Calculated properties

Ag3S4TlZr in P-43m by HSE06 -> computed VBM–CBM gap 2.9 eV
CrNb7 in I4/mmm by OFR2 -> computed VBM–CBM gap 0.0 eV
O11Ta2Y4 in P-1 by HSE06 -> computed VBM–CBM gap 5.4 eV
HfS6SnTa in P3m1, on the lattice of HfTaSnSe6 by OFR2 -> computed VBM–CBM gap 0.0 eV
CuIrSnSe4 in Imma by HSE06 -> computed VBM–CBM gap 0.9 eV
Al2MnO6Sn in R3 by HSE06 -> computed VBM–CBM gap 3.1 eV
Cd2ZnS2Te in P3m1 by r²SCAN+rVV10 (remark: doubtful: the gap is so narrow that the bands may be crossed or inverted) -> computed VBM–CBM gap 0.0 eV
VFeNi2 in P4/mmm, +1% biaxial strain in the (001) plane, other dimensions held by BEEF-vdW (remark: doubtful) -> computed VBM–CBM gap 0.0 eV
As7Ga8Sb in I-42m by GLLB-SC -> computed VBM–CBM gap 0.7 eV
AgAl5NiRh in P3m1, at 2 GPa by HSE12s -> computed VBM–CBM gap 0.0 eV
C8H18N2S4 in C2/m by optB88-vdW -> computed VBM–CBM gap 1.9 eV
HgMg2S2Te in P3m1, +1% uniaxial strain along [0001] by WC -> computed VBM–CBM gap 0.0 eV
Fe6Ga2N in P4/mmm, +1.6% biaxial strain in the (001) plane by r2SCAN -> computed VBM–CBM gap 0.0 eV
anti-ReO3 Cu3N, -1.6% biaxial strain in the (110) plane by r2SCAN (remark: doubtful: the gap is so narrow that the bands may be crossed or inverted) -> computed VBM–CBM gap 0.1 eV [experiment: unstrained Cu3N (anti-ReO3, Pm-3m): optical gap 1.92 eV (UV-vis absorption)]
AlO4Ru in P2_1/c by PBEsol -> computed VBM–CBM gap 0.0 eV
HfVTi3S10 in P3m1 by LDA -> computed VBM–CBM gap 0.0 eV
C16H6Cl2N4 in P2_1/c, at 2 GPa by mBEEF -> computed VBM–CBM gap 1.5 eV
AlC2Nb2Ti in P6_3/mmc by LDA -> computed VBM–CBM gap 0.0 eV
CoRh4 in I4/m, on the lattice of IrRh4 by HSE06 -> computed VBM–CBM gap 0.0 eV
O5Os2P in I4_1/amd, -2% uniaxial strain along [001] by PBEsol -> computed VBM–CBM gap 0.0 eV
C2Hf3Mo2N3 in R3m, at 5 GPa by PBEsol -> computed VBM–CBM gap 0.0 eV
1T-VS2 in P-3m1, at 1.5 GPa by HSE06+D3(BJ) -> computed VBM–CBM gap 0.0 eV
Mo2Se6W in P-6m2 by PBEsol+DMFT -> computed VBM–CBM gap 1.1 eV
BiC2P3Y8 in Amm2 by PBEsol -> computed VBM–CBM gap 0.0 eV
O3ScSr in Pm-3m by WC -> computed VBM–CBM gap 0.0 eV
Al2C6Cl10N2S4 in P-1, at 0.5 GPa by LDA -> computed VBM–CBM gap 0.8 eV
NbO4Sc in Cmmm, +0.8% uniaxial strain along [100] by r2SCAN -> computed VBM–CBM gap 2.3 eV [experiment: unstrained NbO4Sc (monoclinic wolframite-type, P2/c): band gap 4.8 eV (powder, UV-vis diffuse reflectance)]
Li3PSe4 in Pmn2_1, -0.8% biaxial strain in the (010) plane by rMS-RPBEl -> computed VBM–CBM gap 2.4 eV
Au2CoIn2 in P-3m1 by SCAN+rVV10 -> computed VBM–CBM gap 0.0 eV
Na2H4BO4Cl in P4/nmm by evGW0@r²SCAN -> computed VBM–CBM gap 8.4 eV
In2O6PbSn in R-3 by r²SCANh -> computed VBM–CBM gap 3.1 eV
CSiTa3 in Cmcm by HSE06 -> computed VBM–CBM gap 0.0 eV